DFT results

Q: What does r2SCAN+U give for NiAs2O4 (P42/mbc)?
A: The largest atomic magnetic moment is 1.70 μB, the net magnetization is 0.00 T and the energy advantage of parallel spin alignment over the best alternative arrangement is -7 meV per magnetic atom.

Task: estimate the DFT-r2SCAN result for Pd3Ag2 (R-3m, No. 166) (remark: the magnetic order is undecided).
Answer: largest atomic magnetic moment 0.35 μB, net magnetization 0.10 T, spin polarization ratio at the Fermi energy (absolute value) 51 % and energy advantage of parallel spin alignment over the best alternative arrangement 0.0 meV per magnetic atom

Task: estimate the DFT-r2SCAN result for Mn24Al5 (I-43m, No. 217).
Answer: largest atomic magnetic moment 3.40 μB, net magnetization 0.00 T and spin polarization ratio at the Fermi energy (absolute value) 0.00 %

Q: What does DFT-r2SCAN give for HfFe6Ge4Si2 (P6/mmm, No. 191)?
A: The largest atomic magnetic moment is 2.44 μB, the net magnetization is 0.00 T, the spin polarization ratio at the Fermi energy (absolute value) is 0.00 % and the energy advantage of parallel spin alignment over the best alternative arrangement is -35 meV per magnetic atom.

Q: What does r2SCAN+rVV10 give for Y12Ni6In (Im-3, No. 204) (remark: the magnetic order is undecided)?
A: The largest atomic magnetic moment is 0.08 μB, the net magnetization is 0.05 T and the spin polarization ratio at the Fermi energy (absolute value) is 6 %.

Task: estimate the DFT-r2SCAN result for Ti3Co2 (P4/mmm, No. 123) (remark: the magnetic order is undecided).
Answer: largest atomic magnetic moment 1.40 μB, net magnetization 0.27 T, spin polarization ratio at the Fermi energy (absolute value) 48 % and energy advantage of parallel spin alignment over the best alternative arrangement 0.0 meV per magnetic atom

Q: What does DFT-HSE06 give for Sr2CrZrO6 (I4/m, No. 87)?
A: The largest atomic magnetic moment is 1.66 μB, the net magnetization is 0.00 T and the energy advantage of parallel spin alignment over the best alternative arrangement is -10 meV per magnetic atom.

Task: estimate the DFT-r2SCAN result for GaMo4Se4S4 (F-43m) (remark: the magnetic order is undecided).
Answer: largest atomic magnetic moment 0.18 μB, net magnetization 0.05 T and energy advantage of parallel spin alignment over the best alternative arrangement 0.0 meV per magnetic atom

Task: estimate the DFT-r2SCAN result for Co13Au2 (P-1, No. 2).
Answer: largest atomic magnetic moment 2.09 μB, net magnetization 1.65 T, spin polarization ratio at the Fermi energy (absolute value) 67 % and energy advantage of parallel spin alignment over the best alternative arrangement 63 meV per magnetic atom

Task: estimate the DFT-r2SCAN result for V4Ru5Zn (P4/mmm, No. 123) (remark: the magnetic order is undecided).
Answer: largest atomic magnetic moment 0.58 μB, net magnetization 0.13 T, spin polarization ratio at the Fermi energy (absolute value) 58 % and energy advantage of parallel spin alignment over the best alternative arrangement 0.0 meV per magnetic atom

Task: estimate the DFT-r2SCAN result for bcc Cr.
Answer: largest atomic magnetic moment 2.52 μB, net magnetization 0.00 T, spin polarization ratio at the Fermi energy (absolute value) 0.00 % and energy advantage of parallel spin alignment over the best alternative arrangement -257 meV per magnetic atom
Measurements on it find an ordered moment of 0.59 μB (bcc, for Cr, antiferromagnetic, bulk).

Q: What does DFT-r2SCAN give for Sr32HfV7N32 (P1, No. 1) (remark: the magnetic order is undecided)?
A: The largest atomic magnetic moment is 0.03 μB and the net magnetization is 0.01 T.

Task: estimate the DFT-r2SCAN result for MnSn (P6/mmm, No. 191).
Answer: largest atomic magnetic moment 3.54 μB, net magnetization 0.00 T, spin polarization ratio at the Fermi energy (absolute value) 0.00 % and energy advantage of parallel spin alignment over the best alternative arrangement -45 meV per magnetic atom

Task: estimate the DFT-r2SCAN result for CaNi2Sn (Pmma, No. 51) (remark: the magnetic order is undecided).
Answer: largest atomic magnetic moment 0.08 μB, net magnetization 0.02 T and energy advantage of parallel spin alignment over the best alternative arrangement 0.0 meV per magnetic atom

Q: What does DFT-r2SCAN give for ScVGe (I4/mmm, No. 139)?
A: The largest atomic magnetic moment is 1.81 μB, the net magnetization is 0.00 T, the spin polarization ratio at the Fermi energy (absolute value) is 0.00 % and the energy advantage of parallel spin alignment over the best alternative arrangement is -160 meV per magnetic atom.

Task: estimate the DFT-r2SCAN result for Gd2MgIr2 (P4/mbm, No. 127).
Answer: largest atomic magnetic moment 7.03 μB, net magnetization 0.00 T, spin polarization ratio at the Fermi energy (absolute value) 0.00 % and energy advantage of parallel spin alignment over the best alternative arrangement -6 meV per magnetic atom

Q: What does DFT-r2SCAN give for Ag16Cu8PdP7Se32 (P1, No. 1)?
A: The largest atomic magnetic moment is 0.15 μB, the net magnetization is 0.00 T and the energy advantage of parallel spin alignment over the best alternative arrangement is -6 meV per magnetic atom.

Q: What does DFT-r2SCAN give for GdFe3Al9 (C2/m)?
A: The largest atomic magnetic moment is 7.19 μB, the net magnetization is 0.13 T, the spin polarization ratio at the Fermi energy (absolute value) is 18 % and the energy advantage of parallel spin alignment over the best alternative arrangement is -21 meV per magnetic atom.

Q: What does r2SCAN+U give for Mg4Mn5Te3O18 (C2/c, No. 15)?
A: The largest atomic magnetic moment is 4.12 μB, the net magnetization is 0.00 T and the energy advantage of parallel spin alignment over the best alternative arrangement is -15 meV per magnetic atom.

Q: What does DFT-r2SCAN give for gupeiite (Fe3Si)?
A: The largest atomic magnetic moment is 2.65 μB, the net magnetization is 1.72 T, the spin polarization ratio at the Fermi energy (absolute value) is 39 % and the energy advantage of parallel spin alignment over the best alternative arrangement is 78 meV per magnetic atom.
In the lab, it shows an ordered moment of 1.35 μB (DO3 ordered, for Fe, polarized neutron diffraction) and a saturation magnetisation of 1.24 T.

Q: What does DFT-r2SCAN give for HoCoGe (Pnma, No. 62) (remark: 4f moments left out)?
A: The largest atomic magnetic moment is 1.28 μB, the net magnetization is 0.00 T, the spin polarization ratio at the Fermi energy (absolute value) is 0.00 % and the energy advantage of parallel spin alignment over the best alternative arrangement is -65 meV per magnetic atom.
Experimentally, it has a saturation moment per atom of 2.833 μB (polycrystal, 5 K, SQUID magnetization at 5 T).

Q: What does DFT-r2SCAN give for Gd3Al5O12 (Ia-3d, No. 230) (remark: the magnetic order is undecided)?
A: The largest atomic magnetic moment is 6.87 μB, the net magnetization is 0.00 T and the energy advantage of parallel spin alignment over the best alternative arrangement is -1 meV per magnetic atom.

Task: estimate the B3LYP result for KBa7W8O32 (P1, No. 1).
Answer: largest atomic magnetic moment 0.50 μB and net magnetization 0.01 T

Task: estimate the DFT-r2SCAN result for Mn3Fe (P4/mmm, No. 123).
Answer: largest atomic magnetic moment 3.78 μB, net magnetization 1.10 T, spin polarization ratio at the Fermi energy (absolute value) 76 % and energy advantage of parallel spin alignment over the best alternative arrangement -156 meV per magnetic atom